Crystal & Symmetry & Case & Functional & Remark & Cell volume per atom [Å3/atom] & lab value \\
\hline
La₂O₉Sc₃Y & #164 & - & PBE & - & 14 & - \\
CsSb & #194 & - & LDA & - & 66 & CsSb (P212121): volume 46.16 Å³/atom (diffraction) \\
C₅GeSi₆ & #8 & - & PBE & - & 12 & - \\
HfO₆Sr₂Zr & #123 & at 6 gigapascals & PET-OMAD-S (machine-learned potential) & - & 13 & - \\
MnNi₆Pt₅ & #123 & (001) plane strained biaxially by +2% & PBEsol & - & 13 & - \\
SSeW & #164 & uniaxial [112̄0] strain of +0.75% & optB88-vdW & - & 20 & - \\
Ga2AlN2Sb & I-4m2 & - & PET-MAD-S 1.6 (machine-learned potential) & - & 16 & - \\
1T-PtS₂ & - & - & GFN1-xTB (tight binding) & doubtful: it relaxed to a cell whose proportions differ from the given one's by over 8% & 16 & volume 18.26 Å³/atom (diffraction) \\
CsI₃Sn & #127 & - & PET-OMat-S (machine-learned potential) & - & 49 & CsI3Sn (Pnma): volume 43.59 Å³/atom (300 K, diffraction) \\
Hf2VN3 & P-3m1 & - & r2SCAN & - & 11 & - \\
LaSi₈Sr₃ & #155 & - & PBEsol & - & 23 & - \\
CdSb₄Te₇ & #164 & - & LDA & - & 31 & - \\
Mg₃S₄Zn & #156 & - & PW91 & - & 23 & - \\
NTi & - & uniaxial [001] strain of +1% & GFN1-xTB (tight binding) & - & 9 & unstrained NTi (Fm-3m): volume 9.51 Å³/atom (diffraction) \\
BiNaS₂ & #141 & (001) plane strained biaxially by +1% & PET-OMat-S (machine-learned potential) & - & 24 & - \\
AlGaP₂ & #156 & (112̄0) plane strained biaxially by -2.4% & GFN1-xTB (tight binding) & - & 21 & - \\
NiPd₂PtSi₄ & #6 & - & PBE & - & 14 & - \\
BBe₂F₂KO₃ & #155 & uniaxial [112̄0] strain of +0.8% & PET-OMat-S (machine-learned potential) & - & 13 & unstrained BBe2F2KO3 (R32): volume 11.78 Å³/atom (diffraction) \\
S & #154 & - & LDA & - & 21 & S (Fddd): volume 25.78 Å³/atom (diffraction) \\
LiMnO₄Si & #19 & - & PBE+U & - & 10 & - \\
Cl₃HgK & #221 & - & r2SCAN & - & 29 & - \\
BiGeSbSe₄ & #160 & (0001) plane strained biaxially by +0.75% & PET-OMat-S (machine-learned potential) & doubtful: it relaxed to a cell whose proportions differ from the given one's by over 8% & 26 & - \\
SrC2N2S2 & C2/c & -2% biaxial strain in the (001) plane & PBEsol & - & 18 & unstrained SrC2N2S2 (C2/c): volume 19.12 Å³/atom (diffraction) \\
moissanite-6H (CSi) & - & - & r2SCAN & - & 10 & volume 10.36 Å³/atom (6-layer polytype, diffraction) \\